Compound, Space group, Case, Functional, Remark, Result, experiment
manganese antimonide (MnSb), P63/mmc, starting from the wurtzite structure, SevenNet-l3i5 (machine-learned potential), -, energy difference ΔE with respect to the P63/mmc phase 273.4 meV per atom, -
Co3O4, Fd-3m, "-4.5% biaxial strain in the (001) plane, other dimensions held", PBE, -, average nearest-neighbour interatomic distance 1.861 Å; shortest Co–neighbor distance in the first coordination shell 1.856 Å; maximum distance from Co to its first-shell neighbors 1.892 Å, -
CaSnF4, P4/nmm, -, PBE+D3(BJ), -, heat of formation -3.07 eV atom⁻¹, -
Cu5Mo, R-3c, -1.5% (0001) biaxial strain, PBEsol, -, average volume per atom 11.9 A^3/atom, -
AlSc2LuN4, I-4m2, -, PBE, doubtful: the gap is so narrow that the bands may be inverted, conduction-band effective mass 0.19 m_e, -
InCu2ScO4, C2/m, +1% (010) biaxial strain, PBE0, -, calculated E_gap 3.20 eV, -
Hf2CN, R-3m, "ε_[0001] = +3%, uniaxial", LDA, -, average volume per atom 11.8 A^3/atom, -
ordered Hf0.2Ti0.8Se2, P-3m1, -, PBE+D3(BJ), -, lattice parameter a 3.535 Å; length of lattice vector c 29.37 Å; mass density 6.059 g/cm^3; average nearest-neighbour interatomic distance 2.569 Å; shortest Hf–neighbor distance in the first coordination shell 2.637 Å; maximum distance from Hf to its first-shell neighbors 2.637 Å, -
Cs2FBr, P4/mmm, -, PET-MAD-S 1.6 (machine-learned potential), -, heat of formation -2.35 eV atom⁻¹, -
Ta3V3GaGe, R3, at 10 GPa, PBEsol, -, average volume per atom 14.3 A^3/atom, -
Zn3CdS3Se, Cm, -0.8% (001) biaxial strain, PBE0@PBE, -, calculated smallest valence-to-conduction band gap at the same k-point 3.203 eV, -
Ti2ZrTaN4, C2/m, using the HfZrTi2N4 cell parameters, LDA, -, calculated E_gap 0.00 eV, -
AlSc2InO6, R3, -, LDA, -, calculated E_gap 3.69 eV, -
MgCdNF, P3m1, -, PBE+D3(BJ), -, average volume per atom 15.3 A^3/atom, -
Au3NbLi4O8, C2/m, -, PBE+U, -, DOS near E_F (about ±0.4 eV) 0.263 states/eV per atom, -
Ir3TaLi4O8, R-3m, -, PET-OMat-S (machine-learned potential), -, lowest zone-centre optic mode frequency (negative when imaginary) -221.6 1/cm, -
Mg2ZnO3, Immm, -, rigid-ion Morse (force field), -, average volume per atom 9.4 A^3/atom, -
Cr2W2ZrHf, Imm2, -, PBEsol, -, heat of formation -0.09 eV atom⁻¹, -
ordered Mg0.5Zn0.5O, Pmc21, "ε_[100] = +1.6%, uniaxial", HSE06@PBE, -, calculated smallest valence-to-conduction band gap at the same k-point 3.827 eV, "Mg0.5Zn0.5O (alloy, P63mc): band gap 4.5 eV (film)"
orthorhombic NiGe, Pnma, +1.6% uniaxial strain along [100], PBE, -, calculated E_gap 0.00 eV, -
NbHfPb2O6, P4/mmm, ordered P4/mmm structure with 33% unlike-atom pairs, AM05, -, calculated E_gap 0.00 eV, -
WVN2, Pmm2, -, PBEsol, -, DOS near E_F (about ±0.2 eV) 0.471 states/eV per atom, -
LaLuAl2O6, P4/mmm, -, PBE, -, lattice parameter a 3.741 Å; length of lattice vector c 7.478 Å; mass density 7.359 g/cm^3; average nearest-neighbour interatomic distance 2.010 Å; shortest Lu–neighbor distance in the first coordination shell 2.594 Å; maximum distance from Lu to its first-shell neighbors 2.645 Å, -
lithium fluoride (LiF), -, -, RPBE+D3, -, average volume per atom 8.4 A^3/atom, volume 8.17 Å³/atom (diffraction)
VTlSrO4, P212121, -, r2SCAN, -, net spin moment 0.00 μB/atom, -
Ta2LiRbO6, Pmm2, -, r2SCAN+rVV10, -, conduction-band effective mass 0.49 m_e, -
MoZrHfN3, I4mm, -, MACE-MPA-0 (machine-learned potential), -, bulk elastic modulus 289 GPa, -
Ca2TiSnO6, P4/mmm, -, PBEsol, without LO-TO splitting, highest Γ-point phonon frequency 826 1/cm, -
PbSrAsI, Pmm2, -, PBE+D3, -, heat of formation -0.73 eV atom⁻¹, -
indium antimonide (InSb), R-3m, at 2 GPa, BLYP, -, average volume per atom 30.4 A^3/atom, InSb (F-43m) at ambient pressure: volume 33.85 Å³/atom (diffraction)
Na2HCl, R-3m, +2% (0001) biaxial strain, PBE+D2, -, total energy per atom referenced to zero strain 2.206 meV per atom; mean in-plane normal stress in the tension-positive convention 0.968 GPa, -
ordered Hf0.75Zr0.25O2, P-42m, -1% (001) biaxial strain, PBEsol, -, "lowest zone-centre optic mode frequency (negative when imaginary) 87.21 1/cm; orientationally averaged electronic relative permittivity ε_r,∞ 5.244; zero-frequency electronic refractive index (directional average) 2.290; optical anisotropy Δn (n_e − n_o) -0.086", -